Calculated properties

compound & symmetry & system & functional & remark & result & experiment \\
\hline
Mo$_{3}$W & Pmma, #51 & +3.6% uniaxial strain along [001] & DFT (PBEsol) & - & calculated band gap 0.00 eV & - \\
SnSi$_{4}$C$_{5}$ & P3m1, #156 & - & PBE+D3(BJ) & - & mean electron mass 0.35 m_e & - \\
SnHfO$_{4}$ & Cmmm, #65 & -1.2% uniaxial strain along [001] & DFT (PBEsol) & - & lattice constant a 6.806 Å; lattice constant b 6.848 Å; lattice constant c 3.156 Å; density 8.155 g/cm³; mean distance to the nearest neighbour 2.066 Å; shortest distance from Sn to its first shell of neighbours 2.071 Å & - \\
Cu$_{3}$Ni$_{2}$ & R-3m, #166 & - & DFT (PBEsol) & - & density of states within about 0.2 eV of the Fermi level 0.929 states/eV per atom; spin polarisation near the Fermi level -50.94 %; largest spin moment on one atom 0.350 μB & - \\
CrMgF$_{4}$ & Cmmm, #65 & - & DFT (PBE) & doubtful & energy of formation -2.89 eV/atom & - \\
FeMnNa$_{2}$F$_{6}$ & C2/m, #12 & - & DFT (PBE) & not the ground state & net moment 0.90 μB/atom & - \\
PtS$_{2}$ & P-3m1, #164 & - & rev-vdW-DF2 & without LO-TO splitting & top optical phonon 333 cm-1 & PtS2 (P-3m1): highest zone-centre phonon = 343 cm⁻¹ (film, Raman) \\
SiO$_{2}$ & I4$_{1}$/amd, #141 & -2.4% uniaxial strain along [100], other dimensions held & DFT (PBEsol) & - & calculated smallest direct gap 7.139 eV & unstrained SiO2 (P42/mnm): optical gap = 8.75 eV (single crystal, 290 K, optical absorption threshold) \\